First-principles data

GFN1-xTB (tight binding) gives cubic GaN (+2.4% biaxial strain parallel to (001)) a total energy per atom referenced to zero strain of 6.719 meV per atom and a ⟨σ∥⟩ (tension positive) of 3.416 GPa. PBE+D3(BJ) predicts that Al2NP (R3m) (-1.5% biaxial strain in the (0001) plane) has a V/N of 14.5 Å3/atom. Measurements on FePd (P4/mmm) find an ordered moment of 3.01 μB (for Fe, extrapolated from room temperature to 0 K, by neutron diffraction). r2SCAN+rVV10 gives L10 FePd (P4/mmm) (↑↓↑↓ spin stacking of (001) planes) a density of states N(E) averaged over approximately EF ± 0.4 eV of 0.778 states/eV per atom and a max. atomic spin moment ms of 3.244 μB. PBEsol gives rhombohedral PbMgZr2O6 (R3m) a harmonic mean of the directional hole effective masses of 1.754 m₀. PBEsol predicts that cubic MgAgZn2 (Fm-3m) (at 12 gigapascals) has a unit-cell edge length a of 6.088 Å, a calculated density of 7.738 g/cm^3, a mean nearest-neighbor separation of 2.636 Å, a shortest center-to-vertex distance in the Zn coordination polyhedron of 2.636 Å, a distance from Zn to its farthest first-shell neighbor of 2.636 Å and a relative change in volume ΔV/V0 of -10.52 %. LDA gives Zr2Nb3C2N3 (R3m) (+2% biaxial strain in the (11-20) plane, other dimensions held) a density of states N(E) averaged over approximately EF ± 0.2 eV of 0.360 states/eV per atom. PBE gives TaVSe5 (C2/m) a V/N of 28.0 Å3/atom. r2SCAN predicts that trigonal Sn3SeTe2 (P-3m1) (at 8 gigapascals) has a V/N of 26.8 Å3/atom. PBE+D3(BJ) predicts that beta-GaS (-1.5% biaxial strain parallel to (0001)) has a total energy per atom referenced to zero strain of 4.581 meV per atom and a ⟨σ∥⟩ (tension positive) of -2.153 GPa. Experimentally, CoPt (phase not stated) has a density of 15.7 g/cm³ (X-ray density). PBEsol predicts that L11 CoPt (R-3m) has a unit-cell edge length a of 2.668 Å, a lattice parameter c of 12.71 Å, a calculated density of 16.15 g/cm^3 and a mean nearest-neighbor separation of 2.619 Å. PBEsol predicts that monoclinic Fe2Co2BC (Pm) (uniaxial strain ∥ [100]: +3%, transverse dimensions constant) has a density of states N(E) averaged over approximately EF ± 0.2 eV of 0.885 states/eV per atom, a spin polarisation in the vicinity of the Fermi level of -55.00 %, a max. atomic spin moment ms of 1.768 μB and a uniaxial stress (+ tensile, − compressive) of 9.476 GPa. LDA gives monoclinic Sn2Si4C5Ge (Pm) (uniaxially strained by +0.5% along [100]) a density of states N(E) averaged over approximately EF ± 0.4 eV of 0.085 states/eV per atom. As measured, SiC (phase not stated) has a shear modulus of 170 GPa (ceramic, sintered plate, average of nine points, ultrasonic pulse-echo) and a Young's modulus of 430 GPa. PBEsol predicts that wurtzite SiC has a VRH shear modulus G of 184.7 GPa, a VRH Young's modulus of 434.0 GPa, a single-crystal elastic constant C11 of 503.8 GPa, a single-crystal elastic constant C12 of 110.7 GPa and a single-crystal elastic constant C13 of 57.18 GPa. PBEsol predicts that monoclinic KLaC2O6 (Cm) (+1.5% biaxial strain parallel to (001)) has a unit-cell edge length a of 6.462 Å, a b-axis length of 5.258 Å, a lattice parameter c of 8.241 Å, a calculated density of 3.644 g/cm^3, a mean nearest-neighbor separation of 1.543 Å and a shortest center-to-vertex distance in the C coordination polyhedron of 1.250 Å. MACE-MPA-0 (machine-learned potential) predicts that hexagonal TaNb5C6 (P-6) has a VRH shear modulus G of 80.11 GPa, a VRH Young's modulus of 218.3 GPa, a single-crystal elastic constant C11 of 343.0 GPa, a single-crystal elastic constant C12 of 216.4 GPa, a single-crystal elastic constant C13 of 195.6 GPa and a single-crystal elastic constant C33 of 503.1 GPa. PBEsol gives trigonal TiWAg2S4 (P3m1) (at 1 gigapascals) a density of states N(E) averaged over approximately EF ± 0.2 eV of 0.415 states/eV per atom, a spin polarisation in the vicinity of the Fermi level of 5.89 % and a max. atomic spin moment ms of 0.148 μB. In experiments on unstrained SiO2 (P6222), the volume is 13.23 Å³/atom (diffraction). PBEsol gives SiO2 (P6422) (-0.8% biaxial strain in the (0001) plane) a V/N of 13.7 Å3/atom. vdW-DF-cx predicts that monoclinic NiPS3 (C2/m) has a total magnetic moment per atom of 0.00 μB/atom. PBE0 predicts that tetragonal NaMgAs (P4/nmm) has a theoretical band gap of 2.44 eV. HSEsol gives trigonal Hf2ZrS5Se (P3m1) a theoretical band gap of 1.03 eV. PBEsol predicts that tetragonal SnAl7 (P4/mmm) (in the unit cell of GaAl7) has a theoretical band gap of 0.00 eV. PBEsol gives SbBiO4 (Cmcm) (remark: doubtful: it includes the strain energy of another functional's geometry) an E_form of -1.37 eV per atom. PET-OMat-S (machine-learned potential) gives CoMnO3 (R-3) (-3% uniaxial strain along [0001]) a total energy per atom referenced to zero strain of 5.227 meV per atom and a uniaxial stress (+ tensile, − compressive) of -5.500 GPa. r2SCAN predicts that Sn2Te2SeS (Pm) has a density of states N(E) averaged over approximately EF ± 0.2 eV of 0.192 states/eV per atom. PBEsol predicts that an isolated sheet of MoS2 (in-plane εxx = εyy = -1.2%) has a valence band maximum below the vacuum level of 5.91 eV. PBEsol predicts that trigonal ordered Mg0.25Zn0.75O (P3m1) (uniaxially strained by -3% along [0001]) has a unit-cell edge length a of 3.284 Å, a lattice parameter c of 10.05 Å, a calculated density of 5.030 g/cm^3, a mean nearest-neighbor separation of 1.969 Å, a shortest center-to-vertex distance in the Mg coordination polyhedron of 1.960 Å and a distance from Mg to its farthest first-shell neighbor of 1.978 Å. LDA predicts that hexagonal Cs2Zn3N2Te (P6/mmm) (remark: doubtful) has a harmonic mean of the directional hole effective masses of 0.586 m₀. PBE predicts that pyrite-type SnO2 (+1% biaxial strain parallel to (111)) (remark: doubtful) has a harmonic mean of the directional hole effective masses of 2.610 m₀. PBE+U predicts that monoclinic BaCrSiO5 (C2/c) has a total magnetic moment per atom of 0.25 μB/atom. r2SCAN gives tetragonal Ga4PNSb2 (I-4) (remark: doubtful) a harmonic mean of the directional hole effective masses of 0.934 m₀. PBEsol predicts that hexagonal Ru3Rh (P-6m2) (-0.5% biaxial strain parallel to (0001)) has a V/N of 13.2 Å3/atom. LDA predicts that monoclinic Sc4PtZn (C2/m) has a V/N of 19.2 Å3/atom.